Simulation summary

With RPA@r²SCAN, we obtain for cubic Ru$_2$Si (space group Fm$\bar{3}$m) (remark: doubtful: it includes the strain energy of another functional's geometry) an energy of formation of 0.0 eV/atom.
Calculations on tetragonal Ti$_2$InGa (space group P4/mmm) with HSE06 hybrid DFT (remark: doubtful: it includes the strain energy of another functional's geometry) yield an energy of formation of -0.4 eV/atom.
Calculations on monoclinic WTiSi$_2$ (space group P2$_1$/m) with r2SCAN meta-GGA yield an energy of formation of -0.4 eV/atom.
Calculations on LiSc2In (space group Cmcm) with r2SCAN meta-GGA yield an energy of formation of -0.3 eV/atom.
With r²SCAN+SOC, we obtain for tetragonal TaWSi$_2$As$_2$ (space group P4mm) an energy of formation of -0.3 eV/atom.
Calculations on Cd3PbSn2Se4Te2 (space group C2) with DFT (PBEsol) (remark: doubtful: it relaxed to a cell whose proportions differ from the given one's by over 8%) yield an energy of formation of -0.4 eV/atom.
With r2SCAN meta-GGA, we obtain for In2GaAl2N5 (space group I-4m2) an energy of formation of -0.7 eV/atom.
With DFT (PBEsol), we obtain for monoclinic CsGeF$_3$ (space group P2$_1$/m) an energy of formation of -2.5 eV/atom.
Calculations on tetragonal Co$_2$Ni$_2$GeSi (space group P4mm) with r2SCAN meta-GGA (remark: doubtful) yield an energy of formation of -0.2 eV/atom.
Calculations on Ru4ZrGe3 (space group Im-3m) with rev-vdW-DF2 yield an energy of formation of -0.3 eV/atom.
Calculations on tetragonal Mg$_2$YSi$_2$ (space group I4/mmm) with HSE06 hybrid DFT (remark: doubtful: it includes the strain energy of another functional's geometry) yield an energy of formation of -0.4 eV/atom.
Calculations on Ni5Sb (space group Cmmm) with r²SCAN+rVV10 yield an energy of formation of 0.0 eV/atom.
With DFT (PBEsol), we obtain for BaSrLa2Pt8 (space group Immm) an energy of formation of -0.8 eV/atom.
Calculations on tetragonal Ba$_2$Ag$_2$SeTeH$_2$ (space group P4mm) with SCAN (remark: doubtful: it includes the strain energy of another functional's geometry) yield an energy of formation of -0.9 eV/atom.
Calculations on Ge5S4Te (space group C2/m) with DFT (PBEsol) yield an energy of formation of -0.2 eV/atom.
With PET-OMAD-S+D3(BJ) (machine-learned potential), we obtain for rhombohedral BiTlSe$_3$ (space group R3m) an energy of formation of -0.2 eV/atom.
Calculations on tetragonal Rh$_3$IrAl$_4$ (space group P4/mmm) with MACE-MPA-0 (machine-learned potential) yield an energy of formation of -1.1 eV/atom.
Calculations on tetragonal TiRh$_2$Al (space group P4/mmm) with DFT-LDA yield an energy of formation of -0.9 eV/atom.
With PET-OMat-S (machine-learned potential), we obtain for rhombohedral Sr$_2$AuP (space group R$\bar{3}$m) an energy of formation of -0.9 eV/atom.
Calculations on orthorhombic CdAlNO (space group Pmc2$_1$) with RPA@r²SCAN yield an energy of formation of -1.5 eV/atom.
Calculations on tetragonal Co$_2$TiAl (space group P4/mmm) with SevenNet-0 (machine-learned potential) yield an energy of formation of -0.6 eV/atom. Experimentally, Co2TiAl (Fm-3m) has a formation enthalpy of -0.57 eV/atom (powder, 298 K, high-temperature direct synthesis calorimetry).
Calculations on orthorhombic LaAgZn$_2$Al (space group Imm2) with MACE-MPA-0 (machine-learned potential) yield an energy of formation of -0.3 eV/atom.
Calculations on tetragonal MgZnSi$_2$N$_4$ (space group I$\bar{4}$) with WC (remark: doubtful: it includes the strain energy of another functional's geometry) yield an energy of formation of -1.0 eV/atom.
With PET-MAD-S 1.6 (machine-learned potential), we obtain for tetragonal BaMg$_2$In$_2$ (space group I4/mmm) an energy of formation of -0.4 eV/atom.